First-principles data

- Li₂O (lithium oxide) [Fm3̄m]: rVV10 cell volume per atom 8.2 Å3/atom; vs experiment: volume 8.22 Å³/atom (diffraction)
- zinc-blende InP [F4̄3m]: DFT-PBEsol a 5.878 Å; vs experiment: a = 5.869 Å (cubic)
- 2H-WSe2 [P63/mmc]: DFT-PBE (remark: without LO-TO splitting) top zone-centre optical mode 299 cm^-1; vs experiment: highest zone-centre phonon 310 cm⁻¹ (resonant Raman scattering)
- Rb₂AgVS₄ (rubidium silver vanadium sulfide) [Fddd]: DFT-PBE formation energy per atom -0.98 eV per atom
- PbO-type FeTe: DFT (LDA) spin moment per Fe atom 1.28 μ_B; vs experiment: ordered moment 2 μB (for Fe, approximate value, slight excess Fe, neutron diffraction)
- CeTe3 [Cmcm]: DFT (LDA) a 4.329 Å, length of lattice vector b 24.778 Å, c 4.329 Å; vs experiment: b = 26.02 Å (single crystal, X-ray diffraction, on the paper's own axes)
- C15 LuFe2 [Fd-3m]: LAK spin moment per Lu atom 0.57 μ_B, spin moment per Fe atom 2.87 μ_B; vs experiment: ordered moment 1.7 μB (C15 cubic Laves, for Fe, neutron diffraction)
- Zn2Te3O8 [C2/c]: BLYP (remark: it relaxed far from the starting structure) cell volume per atom 18.1 Å3/atom; vs experiment: volume 14.82 Å³/atom (diffraction)